defect chalcopyrite CdGa2Te4: calculated and measured properties

Lattice constant c
- experiment: 11.81 Å (thiogallate)
- experiment: 11.8 Å
- calculated, PBE: 12.01 Å
- calculated, r2SCAN: 11.87 Å
- calculated, LDA: 11.71 Å
- calculated, PBEsol: 11.79 Å

Highest zone-center phonon (calculated without LO-TO splitting)
- experiment: 234 cm⁻¹ (Raman scattering)
- calculated, r2SCAN: 212 cm⁻¹
- calculated, PBEsol: 215.1 cm⁻¹
- calculated, r2SCANh: 215 cm⁻¹
- calculated, PET-OMAD-S (machine-learned potential): 216.3 cm⁻¹
- calculated, HSEsol: 223 cm⁻¹
- calculated, PBE: 201.6 cm⁻¹
- calculated, LDA: 221.5 cm⁻¹
- calculated, r2SCAN+rVV10: 217 cm⁻¹

Lattice constant a
- experiment: 6.093 Å (defect chalcopyrite, 298 K)
- experiment: 6.081 Å (thiogallate type)
- experiment: 6.08 Å (thiogallate type, annealed at 600 C)
- experiment: 6.117 Å (thiogallate type)
- calculated, r2SCAN: 6.221 Å
- calculated, PBE: 6.265 Å
- calculated, LDA: 6.028 Å
- calculated, PBEsol: 6.103 Å

Density
- experiment: 5.63 g/cm³ (defect chalcopyrite, 298 K)
- calculated, rev-vdW-DF2: 5.58 g/cm³
- calculated, r2SCAN+rVV10: 5.66 g/cm³
- calculated, HSEsol: 5.75 g/cm³
- calculated, HSE06+D3: 5.93 g/cm³
- calculated, r2SCANh: 5.53 g/cm³
- calculated, HSE06: 5.49 g/cm³
- calculated, PBEsol: 5.763 g/cm³
- calculated, r2SCAN: 5.51 g/cm³
- calculated, LDA: 5.95 g/cm³
- calculated, PBE: 5.372 g/cm³

Volume
- experiment: 31.32 Å³/atom (diffraction)
- calculated, MACE-MPA-0 (machine-learned potential): 33.83 Å³/atom
- calculated, r2SCAN+rVV10: 31.96 Å³/atom
- calculated, WC: 31.21 Å³/atom
- calculated, CHGNet 0.3.0 (machine-learned potential): 34.12 Å³/atom
- calculated, HSE06: 32.93 Å³/atom
- calculated, PBE+D4: 31.66 Å³/atom
- calculated, PBE+D3(BJ): 31.41 Å³/atom
- calculated, PBE: 33.66 Å³/atom
- calculated, SevenNet-l3i5 (machine-learned potential): 33.77 Å³/atom
- calculated, HSEsol: 31.45 Å³/atom
- calculated, PBEsol: 31.38 Å³/atom
- calculated, PET-OMAD-S+D3(BJ) (machine-learned potential): 29.59 Å³/atom
- calculated, LDA: 30.13 Å³/atom
- calculated, r2SCAN: 32.82 Å³/atom